Simulation summary

When intermetallic MgTaPt₂ [P4/mmm, No. 123] is calculated with LDA, the formation enthalpy is -0.78 eV per atom.
We ran r²SCAN on the cadmium manganese selenide CdMnSe₂ [Pmm2, No. 25] (remark: not the ground state) and found that its atomic volume is 27.2 Å^3/atom.
We ran r²SCAN on the gallium indium aluminum nitride Ga₂In₂AlN₅ [R3̄m, No. 166] (at the lattice parameters of Sc₂In₂AlN₅) and found that its lowest zone-centre optic mode frequency (negative when imaginary) is -115.5 cm-1.
We ran LDA on Zn₄SSe₂Te [Pmm2, No. 25] (remark: doubtful: it includes the strain energy of another functional's geometry) and found that its formation enthalpy is -0.62 eV per atom.
We ran PET-MAD-S 1.6 (machine-learned potential) on fluorite-type SrCl2 [Fm-3m] and found that its atomic volume is 28.5 Å^3/atom. In experiments on SrCl2 (Fm-3m), the volume is 28.23 Å³/atom (diffraction).
We ran GGA-PBEsol on the scandium tin telluride ScSnTe [P4/nmm, No. 129] ((001)-plane biaxial strain: -1%) and found that its atomic volume is 23.9 Å^3/atom.
We ran HSE on the barium silicide BaSi₂ [P4₃32, No. 212] (biaxially strained by +2% in the (111) plane, cell otherwise fixed) and found that its avg. NN distance rNN is 2.781 Å, its shortest Si–neighbor distance in the first coordination shell is 2.461 Å and its longest center-to-vertex distance in the Si coordination polyhedron is 2.490 Å.
When corundum-type V₂O₃ ((101̄0)-plane biaxial strain: -2.4%) is calculated with LDA, the density of electronic states g(E) within roughly 0.2 eV on either side of the Fermi level is 0.757 states/eV per atom, the degree of spin polarisation around EF is 52.25 % and the maximum local spin moment is 1.286 μ_B. In the lab, unstrained V2O3 (R-3c) shows an ordered moment of 1.2 μB (for V).
We ran LAK on zinc-blende HgTe ((001)-plane biaxial strain: -1.2%) and found that its atomic volume is 37.7 Å^3/atom. Experimentally, unstrained HgTe (F-43m) has a volume of 33.85 Å³/atom (diffraction).
When intermetallic Ir₂CuAl₄ [R3̄m, No. 166] is calculated with r²SCAN, the lattice parameter along the a axis is 4.212 Å, the length of lattice vector c is 19.96 Å, the calculated density is 9.027 g/cm³, the avg. NN distance rNN is 2.503 Å, the shortest Ir–neighbor distance in the first coordination shell is 2.477 Å and the longest center-to-vertex distance in the Ir coordination polyhedron is 2.882 Å.
When Ga₄B₂As₃Sb₃ [P3m1, No. 156] ((0001)-plane biaxial strain: +0.5%) is calculated with MACE-MPA-0 (machine-learned potential), the E(ε) − E(0) is 0.325 meV per atom and the average in-plane stress (σxx + σyy)/2 (tensile > 0) is 0.458 GPa.
When SnSi₄Ge₂C [Cm, No. 8] ((001)-plane biaxial strain: -3%) is calculated with r²SCAN, the average in-plane stress (σxx + σyy)/2 (tensile > 0) is -4.722 GPa.
We ran AM05 on the tantalum tungsten molybdenum nitride TaWMo₂N₄ [Pmm2, No. 25] (remark: doubtful: it includes the strain energy of another functional's geometry) and found that its formation enthalpy is -0.60 eV per atom.
We ran r²SCAN on Ga₃BP₃Sb [Amm2, No. 38] (remark: doubtful) and found that its static dielectric constant is 12.0.
When Al₅NP₄ [I4̄, No. 82] is calculated with GGA-PBEsol (remark: without LO-TO splitting), the highest optical phonon frequency at Γ is 587 cm-1.
When orthorhombic LaLuO₃ (+2% axial strain in the [100] direction) is calculated with rev-vdW-DF2, the computed minimum direct band gap is 4.553 eV. Experimentally, LaLuO3 (Pnma) has an optical gap of 5.6 eV (at an unstated temperature, on a single crystal).
We ran GGA-PBEsol on intermetallic Pt₅Ag₃ [Cmmm, No. 65] and found that its density of electronic states g(E) within roughly 0.2 eV on either side of the Fermi level is 0.849 states/eV per atom, its Voigt–Reuss–Hill shear modulus is 59.68 GPa, its E_Hill is 163.8 GPa, its Poisson's ratio (Hill) is 0.372, its aggregate compressional wave velocity VP is 4.108 km/s and its polycrystalline shear wave velocity is 1.852 km/s.
We ran SCAN+rVV10 on the cesium potassium osmium oxide CsKOsO₄ [I4̄, No. 82] and found that its computed VBM–CBM gap is 1.67 eV.
We ran r²SCAN on the magnesium cadmium beryllium selenide Mg₂Cd₂BeSe₅ [Imm2, No. 44] and found that its atomic volume is 25.2 Å^3/atom.
When intermetallic Fe₂Rh [Fd3̄m, No. 227] is calculated with SevenNet-l3i5 (machine-learned potential), the formation enthalpy is -0.03 eV per atom.
We ran GGA-PBEsol on intermetallic RhAuAg₄ [Pmmm, No. 47] and found that its computed VBM–CBM gap is 0.00 eV.
We ran EAM (force field) on intermetallic TiTaW₂ [F4̄3m, No. 216] and found that its atomic volume is 16.8 Å^3/atom.
We ran GGA-PBEsol on VInBiF6 [P3] and found that its stiffness matrix element C44 is 9.73 GPa, its maximum local spin moment is 2.209 μ_B, its Poisson's ratio (Hill) is 0.279, its aggregate compressional wave velocity VP is 2.258 km/s, its polycrystalline shear wave velocity is 1.250 km/s and its θD^el is 161.8 K.
When the cesium plutonium chloride Cs₂PuCl₆ [P3̄m1, No. 164] is calculated with r²SCAN, the maximum local spin moment is 3.850 μ_B.